r²SCAN gives langbeinite-type Rb2Mg2W3O12 a mean atomic volume of 16.7 Å³ per atom. Experiment gives it a volume of 16.42 Å³/atom (296 K, diffraction).

r²SCAN gives Ni2GeTe (space group P3m1) a mean atomic volume of 17.6 Å³ per atom.

r²SCAN gives La2Co (space group I4/mcm) (NM calculation) a mean atomic volume of 26.2 Å³ per atom.

r2SCAN+rVV10 predicts that NaTa25Te6Se4 (space group P4) has a mean atomic volume of 21.1 Å³ per atom.

r2SCAN+rVV10 predicts that Na2EuInSb2 (space group Pmc2_1) has a mean atomic volume of 29.7 Å³ per atom.

r²SCAN predicts that Ca9In2O12 (space group P-1) has a mean atomic volume of 13.9 Å³ per atom.

r²SCAN gives Cs2Rb2BaSrTh2O8 (space group P2) a mean atomic volume of 20.9 Å³ per atom.

r2SCAN+rVV10 gives ScInSe2 (space group P6_3/mmc) a mean atomic volume of 24.9 Å³ per atom.

r²SCAN gives Zr7WB16 (space group R-3m) a mean atomic volume of 10.1 Å³ per atom.

r2SCAN+rVV10 predicts that NiNb3F18 (space group P321) has a mean atomic volume of 12.7 Å³ per atom.

r²SCAN gives CuPtS2 (space group Pmmm) a mean atomic volume of 18.4 Å³ per atom.

r²SCAN predicts that Hf8Ni30Sn2C (space group P4/mmm) (NM calculation) has a mean atomic volume of 12.5 Å³ per atom.

r²SCAN predicts that ditungsten nitride (W2N) (space group P6_3/mmc) has a mean atomic volume of 12.1 Å³ per atom.

r2SCAN+U gives Co6O7(OH)5 (space group P21/m) a mean atomic volume of 7.5 Å³ per atom.

HSE06+D3 gives Ag2CuPSe4 (space group P1) (NM calculation) a mean atomic volume of 21.6 Å³ per atom.

HSE06 predicts that CaV3O8 (space group C2/m) has a mean atomic volume of 13.4 Å³ per atom.